According to GW (G0W0@r2SCAN), orthorhombic Mg$_{5}$TeSe$_{4}$ (space group Immm, No. 71) (+1% biaxial strain in the (100) plane) has a calculated band gap of 1.9 eV. At the GLLB-SC level, trigonal Bi$_{4}$P$_{2}$Se$_{3}$ (space group P$\bar{3}$m1, No. 164) shows a calculated band gap of 0.8 eV. At the DFT-LDA level, monoclinic Na$_{2}$Se$_{5}$ (space group C2/m, No. 12) (+0.75% shear strain between [001] and [010]) shows a calculated band gap of 0.2 eV. According to optPBE-vdW, HfTe (space group P4/nmm) (+3.6% biaxial strain in the (001) plane) has a calculated band gap of 0.0 eV. According to vdW-DF-C09, orthorhombic PtAg$_{3}$Cu$_{4}$ (space group Pmm2, No. 25) has a calculated band gap of 0.0 eV. At the DFT (PBEsol) level, Pt2Pd2Fe5 (space group C2/m) shows a calculated band gap of 0.0 eV. At the DFT (PBEsol) level, orthorhombic MnPd$_{6}$In (space group Cmcm, No. 63) shows a calculated band gap of 0.0 eV. According to r2SCAN+rVV10, trigonal K$_{2}$ZnCoH$_{6}$ (space group P$\bar{3}$m1, No. 164) has a calculated band gap of 0.0 eV. At the LDA+U level, 1T-Gd$_{2}$CCl$_{2}$ (space group P$\bar{3}$m1, No. 164) shows a calculated band gap of 0.3 eV. In the lab, it shows a band gap of 0.39 eV (layered trigonal MXene-type, powder, UV-vis-NIR diffuse reflectance). According to HSE06 hybrid DFT, monoclinic Mg$_{2}$Ge$_{2}$PSb$_{3}$ (space group C2, No. 5) has a calculated band gap of 1.2 eV. At the HSE06 hybrid DFT level, Au2Pt7 (space group P-31m) shows a calculated band gap of 0.0 eV. At the evGW@r2SCAN level, tetragonal HgF (space group I4/mmm, No. 139) shows a calculated band gap of 4.0 eV. According to OFR2, orthorhombic Fe$_{2}$CoNiGe$_{8}$ (space group Immm, No. 71) (+1.6% biaxial strain in the (010) plane) has a calculated band gap of 0.0 eV. According to PBEsol0, cubic Rb$_{2}$PdH$_{6}$ (space group Fm$\bar{3}$m, No. 225) (-0.5% biaxial strain in the (001) plane) has a calculated band gap of 5.2 eV. At the BLYP level, trigonal Nb$_{2}$C (space group P$\bar{3}$m1, No. 164) shows a calculated band gap of 0.0 eV. Experiment gives NbC0.5 (alloy, orthorhombic) a band gap of 0 eV (a metal, no gap). According to evGW0@r2SCAN, orthorhombic BaInGaO$_{4}$ (space group Imma, No. 74) has a calculated band gap of 3.0 eV.